Simulation summary

formula  symmetry  case  theory  result  expt.
NaNbB2O6  P-31c  -  r2SCAN meta-GGA  theoretical least direct gap 3.87 eV  -
BiSrS2F  P4/nmm  -  HSE06 hybrid DFT  theoretical least direct gap 1.23 eV  optical gap = 1.07 eV (at an unstated temperature, by optical absorption, on a powder)
LiMg(SO4)F  P-1  -  HSE06 hybrid DFT  theoretical least direct gap 8.24 eV; density 2.73 g/cm³; energy above competing phases 9 meV/atom  -
TiPdF8  C2  -  HSE06 hybrid DFT  theoretical least direct gap 3.67 eV  -
Li5Cr3O8  P1  -  r2SCAN+U  theoretical least direct gap 0.54 eV  -
NaAlSiO4  R3  no spin  r2SCAN+U  theoretical least direct gap 5.21 eV  -
LaCsSiS4  P212121  -  HSEsol  theoretical least direct gap 3.86 eV; density 3.65 g/cm³; energy above competing phases -59 meV/atom  LaCsSiS4 (orthorhombic): density = 3.659 g/cm³ (single crystal, calculated from X-ray cell)
FeZnBTe4O12  I212121  -  r2SCAN+U  theoretical least direct gap 2.93 eV  -
GaOCl  Pmmn  -  HSE06 hybrid DFT  theoretical least direct gap 5.55 eV  -
lithium aluminum hexahydride (Li3AlH6)  Pnn2  -  HSE06 hybrid DFT  theoretical least direct gap 5.13 eV  -
ScCo2NaO6  Pmc21  -  HSE06 hybrid DFT  theoretical least direct gap 1.41 eV  -
SrBe4CdAs4  P-3m1  -  HSE06 hybrid DFT  theoretical least direct gap 1.60 eV; density 4.98 g/cm³  -
Th2SrPN5  I4/mcm  -  r2SCAN meta-GGA  theoretical least direct gap 1.89 eV  -
wolframite-type MgMoO4  P2/c  -  DFT (PBE)  theoretical least direct gap 2.55 eV  MgMoO4 (C2/m): optical gap = 4.97 eV (the energy at which the edge's Urbach tails converge, from 100 to 500 K, by optical absorption, on a single crystal)
TaCs2O2N  Cmcm  -  HSE06 hybrid DFT  theoretical least direct gap 3.74 eV  -
SnSr3Se4  Fmm2  -  HSE06 hybrid DFT  theoretical least direct gap 1.79 eV  -
AlNaS2  I-42d  -  HSE06 hybrid DFT  theoretical least direct gap 4.78 eV; density 2.08 g/cm³  -
PtCoTl2F6  P4/mmm  -  r2SCAN+U  theoretical least direct gap 1.52 eV  -
Au2LuAgCl6  P-1  -  HSE06 hybrid DFT  theoretical least direct gap 3.43 eV  -
ordered K1.25Na0.75O  I-42m  -  HSE06 hybrid DFT  theoretical least direct gap 3.23 eV  -
orthorhombic perovskite lutetium cobaltite  -  -  DFT (PBE)  theoretical least direct gap 0.46 eV  -
beta-sodium gallate  -  -  r2SCANh  theoretical least direct gap 4.45 eV; density 3.98 g/cm³; energy above competing phases -120 meV/atom  density = 3.91 g/cm³ (β-NaFeO2 type)
Mn4AsCl5  C2/m  -  r2SCAN+U+rVV10  theoretical least direct gap 2.10 eV  -
MgRbCsGe4  F-43m  -  HSE06 hybrid DFT  theoretical least direct gap 1.59 eV  -